DFT results

## NbSTe (R3m, rhombohedral)
PBE results
density of states within about 0.2 eV of the Fermi energy: 1.051 states/eV per atom
avg. Fermi velocity vF: 2.080 10⁵ m/s

## Pt5Ga3 (Cmmm, orthorhombic)
PBE results
theoretical density: 16.07 g/cc
mean nearest-neighbor separation: 2.636 Å
cell length a: 7.572 Å
b: 8.074 Å
c-axis lattice parameter: 4.004 Å
mean distance between the platinum site and the 12 closest atoms: 2.803 Å
observed: a = 7.44, b = 8.031, c = 3.948 Å (diffraction, on the paper's own axes)

## BaSrLaRuO6 (R3), -4.5% biaxial strain in the (0001) plane
PBE results
net spin moment: 0.30 Bohr magnetons per atom

## Al2AsSb (P-4m2, tetragonal), +1% biaxial strain in the (001) plane
revPBE results
calculated band gap: 0.78 eV

## Hf3Si3N8 (C2, monoclinic)
PBEsol results
volume per atom: 11.5 Å³ per atom

## InOCl (indium oxychloride), two-dimensional structure
HSE06 results
calculated band gap: 3.99 eV

## Cr2I2ClBr3, two-dimensional structure, -0.5% biaxial strain in its plane
HSE06 results
calculated band gap: 2.59 eV

## SnGeO4 (Pnc2, orthorhombic), -1.5% biaxial strain in the (001) plane
r2SCAN results
average electron effective mass: 0.22 m₀